Computed values

PBE gives Mo₃Fe₃AlGe (Pm, no. 6) (+2.4% biaxial strain parallel to (010)) a DOS near E_F (about ±0.2 eV) of 0.723 states/eV per atom, a spin polarisation in the vicinity of the Fermi level of -4.49 %, a largest local magnetic moment (spin contribution) of 2.240 Bohr magnetons, an E_strained − E_unstrained of 13.96 meV atom⁻¹ and a mean biaxial stress (tension positive) of 6.678 GPa.
RPBE gives Ba₂LaNbO₆ (C2/m, no. 12) (-1% biaxial strain parallel to (001)) a computed lowest direct band-gap energy E_dir of 3.306 eV.
PET-OMat-S (machine-learned potential) predicts that Al3B5N8 (P3m1) (remark: doubtful: it includes the strain energy of another functional's geometry) has an enthalpy of formation of -0.57 eV/atom.
In experiments on GaP (F-43m), the highest zone-centre phonon is 367 cm⁻¹ (zinc blende, Raman spectroscopy). r2SCAN gives zinc-blende gallium(III) phosphide (remark: without LO-TO splitting) a highest phonon wavenumber at q = 0 (without LO–TO splitting) of 360 cm-1.